Formula, Space group, Case, Functional, Remark, Result, observed
Hg2SSe, R-3m, on the lattice of Pb2SSe, TPSS, -, density of states N(E) averaged over approximately E_F ± 0.2 eV 0.570 states/eV per atom; avg. Fermi velocity v_F 3.913 10⁵ m/s, -
Co3Fe5, "Im-3m, no. 229", (001) plane strained biaxially by +1.6%, DFT-PBEsol, -, "density of states N(E) averaged over approximately E_F ± 0.2 eV 0.484 states/eV per atom; spin polarization near the Fermi level -34.84 %; maximum spin magnetic moment on a single atom 2.662 Bohr magnetons; energy relative to the unstrained structure 5.176 meV per atom; average in-plane normal stress (+ tensile, − compressive) 4.901 GPa", -
MgLiBi, F-43m, -, PBEsol+SOC, -, density of states N(E) averaged over approximately E_F ± 0.2 eV 0.250 states/eV per atom; shear modulus (VRH average) 15.72 GPa; Young's modulus (Voigt–Reuss–Hill average) 40.80 GPa; single-crystal elastic constant C11 46.47 GPa; single-crystal elastic constant C12 27.22 GPa; single-crystal elastic constant C44 21.84 GPa, -
ZrCaNP, "R3m, no. 160", -, DFT-PBE, -, density of states N(E) averaged over approximately E_F ± 0.2 eV 0.160 states/eV per atom; avg. Fermi velocity v_F 5.262 10⁵ m/s, -
Sn2SSe3, "P3m1, no. 156", -, PBE+D3(BJ), -, density of states N(E) averaged over approximately E_F ± 0.2 eV 0.400 states/eV per atom, -
B2NAs, P3m1, -, DFT-r2SCAN, -, density of states N(E) averaged over approximately E_F ± 0.2 eV 0.015 states/eV per atom, -
SnPb, "P6_3/mmc, no. 194", -, DFT-PBEsol, -, density of states N(E) averaged over approximately E_F ± 0.2 eV 0.541 states/eV per atom; avg. Fermi velocity v_F 9.459 10⁵ m/s, -
BiRuO3, R3c, -1% biaxial strain in the (11-20) plane, DFT-PBEsol, -, "density of states N(E) averaged over approximately E_F ± 0.2 eV 0.603 states/eV per atom; energy relative to the unstrained structure 1.631 meV per atom; average in-plane normal stress (+ tensile, − compressive) -2.204 GPa", -
Ga2NiLa, "Cmmm, no. 65", under 9 GPa, DFT-r2SCAN, -, density of states N(E) averaged over approximately E_F ± 0.2 eV 0.634 states/eV per atom, -
alpha-NiS, "P6_3/mmc, no. 194", "ε_biax = +2% in the (0001) plane, all other strains zero", rSCAN, -, "density of states N(E) averaged over approximately E_F ± 0.2 eV 0.652 states/eV per atom; avg. Fermi velocity v_F 3.476 10⁵ m/s; energy relative to the unstrained structure 9.822 meV per atom; average in-plane normal stress (+ tensile, − compressive) 6.274 GPa", -
SnNbCa2O6, "I4/m, no. 87", -, DFT-r2SCAN, -, density of states N(E) averaged over approximately E_F ± 0.2 eV 0.614 states/eV per atom, -
β-LiAl, Fd-3m, -, WC, -, density of states N(E) averaged over approximately E_F ± 0.2 eV 0.178 states/eV per atom; avg. Fermi velocity v_F 5.539 10⁵ m/s, -
IrSi, "Pm-3m, no. 221", -, DFT-PBEsol, -, density of states N(E) averaged over approximately E_F ± 0.2 eV 1.144 states/eV per atom; avg. Fermi velocity v_F 3.428 10⁵ m/s; total energy with respect to the Pnma structure 407.8 meV per atom, -
Sn2Ni3Ag2, "C2/m, no. 12", -1.5% strain applied along the [010] axis, DFT-PBE, -, density of states N(E) averaged over approximately E_F ± 0.2 eV 0.625 states/eV per atom; energy relative to the unstrained structure 0.759 meV per atom; uniaxial tensile stress (negative in compression) -0.983 GPa, -
Ru3Sb, "Pmmn, no. 59", -, DFT-PBE, -, density of states N(E) averaged over approximately E_F ± 0.2 eV 0.976 states/eV per atom; shear modulus (VRH average) 68.11 GPa; Young's modulus (Voigt–Reuss–Hill average) 185.5 GPa; Poisson's ratio ν_H in the Hill approximation 0.362; isotropic aggregate V_P 5.264 km s⁻¹; S-wave velocity of the polycrystalline material 2.450 km s⁻¹, -
Ge, "Ia-3, no. 206", -, DFT-PBE, -, density of states N(E) averaged over approximately E_F ± 0.2 eV 0.204 states/eV per atom, -
MoHf2Si6, "I4/mmm, no. 139", -, SCAN, -, density of states N(E) averaged over approximately E_F ± 0.2 eV 0.325 states/eV per atom, -
ReVSe4, "P-6m2, no. 187", -, DFT (LDA), -, density of states N(E) averaged over approximately E_F ± 0.2 eV 0.868 states/eV per atom; maximum spin magnetic moment on a single atom 0.000 Bohr magnetons, -
CuSnO2, -, "2D slab, uniaxial strain of +1.2% in the sheet plane, transverse to the shortest primitive vector", DFT-PBE, doubtful, density of states N(E) averaged over approximately E_F ± 0.2 eV 0.283 states/eV per atom; energy relative to the unstrained structure 0.678 meV per atom, -
W4CS, I-4m2, -, DFT-PBEsol, -, density of states N(E) averaged over approximately E_F ± 0.2 eV 0.593 states/eV per atom, -
WVS2Se2, "P3m1, no. 156", in the TaWS2Se2 lattice, PBE+D3(BJ), -, density of states N(E) averaged over approximately E_F ± 0.2 eV 0.284 states/eV per atom; spin polarization near the Fermi level -48.68 %; maximum spin magnetic moment on a single atom 0.784 Bohr magnetons, -
Ag2TiZn, "Fm-3m, no. 225", -, DFT-PBE, -, density of states N(E) averaged over approximately E_F ± 0.2 eV 0.512 states/eV per atom; avg. Fermi velocity v_F 4.040 10⁵ m/s, -
Ti3TaSi4, "Pmmm, no. 47", -, DFT-PBE, -, density of states N(E) averaged over approximately E_F ± 0.2 eV 0.584 states/eV per atom, -
PdCoOSe, R3m, "+1.5% uniaxial strain along [0001], other dimensions held", DFT-PBEsol, -, density of states N(E) averaged over approximately E_F ± 0.2 eV 0.785 states/eV per atom; avg. Fermi velocity v_F 1.892 10⁵ m/s; energy relative to the unstrained structure 3.863 meV per atom; uniaxial tensile stress (negative in compression) 5.779 GPa, -
SnSi3Ge4, P3m1, -0.5% biaxial strain in the (11-20) plane, DFT-PBEsol, -, "density of states N(E) averaged over approximately E_F ± 0.2 eV 0.046 states/eV per atom; energy relative to the unstrained structure 0.632 meV per atom; average in-plane normal stress (+ tensile, − compressive) -0.788 GPa", -
TaSiGe2, "P-4m2, no. 115", -, DFT (LDA), -, density of states N(E) averaged over approximately E_F ± 0.2 eV 0.748 states/eV per atom; avg. Fermi velocity v_F 3.468 10⁵ m/s, -
Cu3BaO4, "Cmmm, no. 65", [100]–[001] shear strain: +1.2%, DFT (LDA), -, density of states N(E) averaged over approximately E_F ± 0.2 eV 0.371 states/eV per atom; energy relative to the unstrained structure 0.148 meV per atom; shearing stress (τ) 0.258 GPa, -
NiMnCoFe, "Pmmm, no. 47", -, PW91, -, density of states N(E) averaged over approximately E_F ± 0.2 eV 1.323 states/eV per atom; avg. Fermi velocity v_F 2.577 10⁵ m/s; spin polarization near the Fermi level 36.58 %; maximum spin magnetic moment on a single atom 1.818 Bohr magnetons, -
1T-NbTe2, "P-3m1, no. 164", -, PBE+D3(BJ), -, "density of states N(E) averaged over approximately E_F ± 0.2 eV 0.659 states/eV per atom; intraband plasma frequency ω_p (isotropic average) 3.915 eV; ω_p (basal plane) 4.349 eV; Drude plasma frequency for light polarized along c 2.854 eV; directionally averaged resistivity–mean free path product 15.48 10⁻¹⁶ Ω m²; bulk resistivity × MFP, basal plane 12.67 10⁻¹⁶ Ω m²", -
Cu2NiCo, "P3m1, no. 156", (0001) plane strained biaxially by -2.4%, DFT-PBEsol, -, "density of states N(E) averaged over approximately E_F ± 0.2 eV 0.644 states/eV per atom; spin polarization near the Fermi level -33.97 %; maximum spin magnetic moment on a single atom 1.623 Bohr magnetons; energy relative to the unstrained structure 18.97 meV per atom; average in-plane normal stress (+ tensile, − compressive) -11.64 GPa", -
Ba2CoMoO6, Fm-3m, at 5 GPa, DFT-r2SCAN, -, density of states N(E) averaged over approximately E_F ± 0.2 eV 0.445 states/eV per atom; spin polarization near the Fermi level -100 %; maximum spin magnetic moment on a single atom 2.717 Bohr magnetons, "Ba2CoMoO6 (Fm-3m) at ambient pressure: ordered moment = 2 μB (for Co, 4 K, neutron diffraction)"
C15 V2Zr, -, -, DFT-PBEsol, -, density of states N(E) averaged over approximately E_F ± 0.2 eV 1.898 states/eV per atom, -